Simulation summary

When Ag1 Au2 Cu1 Si2 Te8 Zn2 in P2, #3 is calculated with derived from AMSET without the carriers' screening of phonons (r2SCAN's bands fitted to HSE06's, with spin-orbit coupling), and from the phonons' Boltzmann equation (r2SCAN), the ZT_max (p-type, T = 600 K, κph scaled from 300 K) is 1.89.

When LuInS2 (lutetium indium sulfide) in R-3m, #166 is calculated with r2SCAN meta-GGA, the bulk modulus K is 49 GPa.

We ran HSE06 hybrid DFT on Co2 Ni1 Sb3 Y1 Zr2 in P3m1, #156 and found that its calculated Eg is 1.11 eV.

When lanthanum beryllate in C2/c, #15 is calculated with r2SCAN meta-GGA, the r2SCAN high-frequency relative permittivity is 4.23.

We ran r2SCAN meta-GGA on the (11-22) surface of MgCo6Si6 in P6/mmm (no spin) and found that its γ_surf is 2.13 J/m².

We ran r2SCAN meta-GGA on yttrium chloride in R-3c, #167 and found that its E_form is -2.61 eV atom⁻¹. Experiment gives YCl3 (C2/m) a formation enthalpy of -1001 kJ/mol.

When Sc2Tc3Si (scandium technetium silicide) in P63/mmc, #194 is calculated with r2SCAN meta-GGA, the bulk modulus K is 184 GPa.

When a (010) slab of Ag2InAlTe4 (silver indium aluminum telluride) in Pmn21, #31 is calculated with r2SCAN meta-GGA, the γ_surf is 0.14 J/m².

When Ga8 In4 Li6 S5 Se12 Zn2 in P-3m1, #164 is calculated with r2SCAN with independent particles and HSE06's gap, at long wavelengths, the Δn(ω→0) in the IPA is 0.024.

We ran GGA-PBEsol on RhGe in Pnma and found that its intrinsic London penetration depth is 70 nm, its ξ_clean is 160 nm and its Fermi-surface variation of the superconducting energy gap Δ is 71 %.

We ran HSE06 hybrid DFT on Lu2Mn2O7 (lutetium manganese oxide) in Fd-3m, #227 (temperature: 300) (remark: without scattering by spins) and found that its BTE-calculated κ_latt in the direction of easiest heat flow at 300 K (DFT-HSE06) is 3.69 W/mK, its average lattice thermal conductivity without isotope scattering at 300 K from the Boltzmann transport equation using HSE06 is 3.69 W/mK, its lattice thermal conductivity κa at 300 K (Boltzmann transport, HSE06 hybrid functional) is 3.69 W/mK, its BTE-calculated LTC along the b axis at 300 K using HSE06 is 3.69 W/mK and its c-axis κl at T = 300 K obtained by solving the BTE at the HSE06 level is 3.69 W/mK.

When N1 O2 Ti2 in P-3m1, #164 is calculated with r2SCAN meta-GGA, the mass per unit volume is 4.35 g cm⁻³, the atomisation energy per atom is 6.60 eV atom⁻¹ and the DOS at the Fermi level is 0.428 per eV per atom.

We ran r2SCAN+rVV10 on Ta3N2 in R-3m and found that its calculated Eg is 0.00 eV.

When HgCdSn2P4 (mercury cadmium tin phosphide) in I-4, #82 (temperature: 300) is calculated with Boltzmann equation in r2SCAN+rVV10, the average κ_lat (r2SCAN+vdW, 300 K) is 4.8 W/mK, the 300 K lattice thermal conductivity (LTC) in the lowest-κ direction from r2SCAN Boltzmann transport calculations is 4.47 W/mK, the κph anisotropy ratio (max/min, 300 K, r2SCAN-BTE) is 1.11, the mean fractional phonon linewidth at T = 300 K from r²SCAN Boltzmann transport calculations is 0.84 % and the relative coherence contribution to the lattice thermal conductivity at 300 K (BTE, r2SCAN) is 1.15 %.

When Sr3SnI2 (strontium tin iodide) in Immm, #71 is calculated with r2SCAN+rVV10, the atomic volume is 39.8 Å³ per atom.

We ran r2SCAN+rVV10, from the optical spectrum on Tm3S4 (thulium sulfide) in Pmmm, #47 and found that its intraband plasma frequency is 3.60 eV.

We ran the Boltzmann equation for a metal (r2SCAN, scaled by Ziman's formula, with PBEsol's spin-orbit correction) on Hf3BeB5 (hafnium beryllium boride) in P-62m, #189 (spin-orbit: if heavy) and found that its electrical resistivity due to phonon scattering at 77 K in the Ziman approximation, using r2SCAN with any correction for spin-orbit interaction is 0.75 uOhm cm.

When germanium monosulfide in C2/m, #12 is calculated with r2SCAN+rVV10, the mass per unit volume is 3.55 g cm⁻³, the atomisation energy per atom is 3.80 eV atom⁻¹ and the DOS at the Fermi level is 0.027 per eV per atom. When GeS (Pnma) is measured, the cohesive energy is 715 kJ/mol (heats of formation). When GeS (amorphous) is measured, the density is 3.31 g/cm³ (red-brown form, specific gravity).

When Y5Mo2O12 (yttrium molybdenum oxide) in C2, #5 is calculated with r2SCAN+U, the r2SCAN+U BTE phonon MFP at 50% thermal conductivity accumulation at 300 K is 10.6 nm and the four-phonon contribution to the total scattering rate of heat-carrying phonons at 300 K (BTE, r2SCAN+U) is 8.0 %.

We ran HSE06 hybrid DFT on Ca1 Hf1 O7 Si2 in C2, #5 and found that its calculated Eg is 6.95 eV.

When ScHf2N3 (scandium hafnium nitride) in Immm, #71 is calculated with r2SCAN meta-GGA, the r2SCAN electron-phonon resistivity at 300 K in the lowest-resistivity direction is 11.11 uOhm cm, the r2SCAN electrical resistivity anisotropy ratio (max/min) is 1.25, the Ziman resistivity ρe-ph at T = 77 K (r²SCAN) is 1.08 uOhm cm, the phonon-limited temperature coefficient of resistivity α (r2SCAN, 300 K) is 0.450 % per K, the Drude relaxation time at 300 K (r2SCAN) is 7.5 fs and the plasma energy ħω_p (r2SCAN) is 7.42 eV.

When Li2Ni19Si6O32 in C2/m is calculated with r2SCAN meta-GGA, the formation energy with respect to competing phases is 13 meV per atom.

When strontium dichromate in P21/c, #14 (spin-restricted) is calculated with r2SCAN meta-GGA, the atomic volume is 19.5 Å³ per atom. When SrCr2O7 (P42/nmc) is measured, the volume is 14.85 Å³/atom (diffraction).

When Hg2VO3 in C2/m (carriers: holes) is calculated with HSE06 with spin-orbit coupling where it matters, averaged at 300 K, over all directions, the average effective mass of holes with the HSE06 hybrid functional is 0.42 m₀.